Within SevenNet-0 (machine-learned potential), Pb2RuGeO6 (space group I4/m) is found to have a volume of 12.3 Å3/atom. Hf2SiN4 (space group Fd-3m) ((111) plane strained biaxially by +2%) was studied in DFT (PBEsol), where its volume equals 11.7 Å3/atom. Within PET-OMat-S (machine-learned potential), La2MoSbSe2 (space group P-4m2) (at 3 GPa) is found to have a volume of 26.0 Å3/atom. Within SevenNet-0 (machine-learned potential), Fe2PtNi (space group Pmmm) is found to have a volume of 12.3 Å3/atom. Within SevenNet-0 (machine-learned potential), monoclinic zirconium molybdate (space group C2/c) (+1% axial strain in the [100] direction) is found to have a volume of 13.7 Å3/atom. Experiment gives unstrained ZrMo2O8 (C2/c) a volume of 13.00 Å³/atom (diffraction). Within MACE-MPA-0 (machine-learned potential), TaAlCo4 (space group F-43m) is found to have a volume of 12.1 Å3/atom. Within PET-OMat-S (machine-learned potential), Zn5STe4 (space group I4/mmm) is found to have a volume of 24.1 Å3/atom. ScAlO3 (space group R32) (-1% uniaxial strain along [0001]) was studied in PET-OMAD-S+D3(BJ) (machine-learned potential), where its volume equals 9.8 Å3/atom. Experimentally, unstrained ScAlO3 (Pnma) has a volume of 9.30 Å³/atom (diffraction). wolframite-type scandium tantalate (-0.5% axial strain in the [100] direction) was studied in PET-OMat-S (machine-learned potential), where its volume equals 11.9 Å3/atom. Within PET-OMAD-S+D3(BJ) (machine-learned potential), B1 aluminum nitride is found to have a volume of 8.1 Å3/atom. As measured, AlN (P63mc) has a volume of 10.43 Å³/atom (diffraction). Within DFT (PBE), GeSnO3 (space group Amm2) is found to have a volume of 13.9 Å3/atom. lithium tellurite (space group Cc) ((100) plane strained biaxially by -0.5%) was studied in DFT-LDA, where its volume equals 11.7 Å3/atom. Experimentally, unstrained Li2TeO3 (C2/m) has a volume of 27.53 Å³/atom (diffraction). fluorite-type titanium hydride was studied in PET-MAD-S 1.6 (machine-learned potential), where its volume equals 7.2 Å3/atom. Experimentally, it has a volume of 7.25 Å³/atom (diffraction). MoSSe (space group P63mc) ((0001) plane strained biaxially by +2.25%) was studied in PET-MAD-S 1.6+D3(BJ) (machine-learned potential), where its volume equals 19.8 Å3/atom. Within r2SCAN meta-GGA, AlPb2NbO6 (space group Pmm2) is found to have a volume of 12.3 Å3/atom. Within r2SCAN meta-GGA, YLaAl2O6 (space group P21/c) is found to have a volume of 13.2 Å3/atom.